Simulation summary

## 1T-HfSe2 (space group P-3m1), sheet, 5 layers
r2SCAN meta-GGA results
valence band maximum below the vacuum level: 5.77 eV

## hexagonal ordered W0.5Mo0.5Se2 (space group P-6m2), neutral vacancy on the selenium sublattice (next to 3 W), 24-atom supercell
HSE06@PBE results
computed width of the largest electronic gap close to EF: 1.083 eV
computed E_gap (HOMO-LUMO): 1.083 eV
lab value: W0.5Mo0.5Se2 (monolayer, P63/mmc): optical gap = 1.57 eV (monolayer, 300 K, photoluminescence)

## ilmenite-type LiAsO3, bismuth atom occupying an arsenic lattice site, 1 out of 8
r2SCAN meta-GGA results
remark: doubtful: it includes the strain energy of another functional's geometry
substitution energy: 2.49 eV

## Sn3GeC4 (space group Pm)
rev-vdW-DF2 results
remark: doubtful: it includes the strain energy of another functional's geometry
formation enthalpy: 0.75 eV atom⁻¹